Formula  Symmetry  Case  Theory  Remark  Result  lab value
cubic aluminum phosphide  -  -  optB86b-vdW  -  Poisson's ratio (Hill average) 0.267; Vickers hardness (empirical estimate) 7.091 GPa; longitudinal speed of sound in a polycrystal 7.970 km/s; transverse speed of sound in a polycrystal 4.491 km/s; elastic Debye temperature 542.0 K  Knoop hardness = 500 kgf/mm² (zincblende, 300 K), Debye temperature = 687 K (300 K)
V2Al3C4  P63/mmc  -  DFT-PBE  -  lattice constant a 3.228 Å; lattice constant c 20.66 Å  -
valentinite (antimony trioxide)  -  -  PBE+D3(BJ)  -  volume 16.5 Å³ per atom  volume = 16.56 Å³/atom (diffraction)
Hf2NbTi3C6  C2/m  -3.6% equibiaxial strain in (001)  DFT-r2SCAN  -  density of states within about 0.4 eV of the Fermi level 0.183 states/eV per atom; energy relative to the unstrained cell 61.03 meV/atom; mean in-plane stress, positive in tension -26.18 GPa  -
InGaS2  Pm  -  PBE+D3(BJ)  -  density 4.364 g/cm³; mean distance to the nearest neighbour 2.379 Å; lattice constant a 6.463 Å; lattice constant b 3.709 Å; lattice constant c 8.179 Å; β of the conventional cell 105.2 °  -
δ′-NbN  P63/mmc  at 20 GPa  DFT-PBE  -  lattice constant a 2.928 Å; lattice constant c 5.461 Å; density 8.760 g/cm³; mean distance to the nearest neighbour 2.173 Å; shortest distance from N to its first shell of neighbours 2.173 Å; longest distance from N to its first shell of neighbours 2.173 Å  NbN (hexagonal) at ambient pressure: density = 8.4 g/cm³; NbN (hexagonal, P63/mmc) at ambient pressure: a = 2.968, c = 5.548 Å
CdZnTe2  P3m1  -  DFT-PBEsol  without LO-TO splitting  top optical phonon 176 cm⁻¹  -
Li2TaNbO6  R-3  +2% biaxial strain in the (0001) plane, other dimensions held  DFT-PBEsol  doubtful  hole mass (harmonic mean over directions) 1.984 m_e; energy relative to the unstrained cell 7.393 meV/atom  -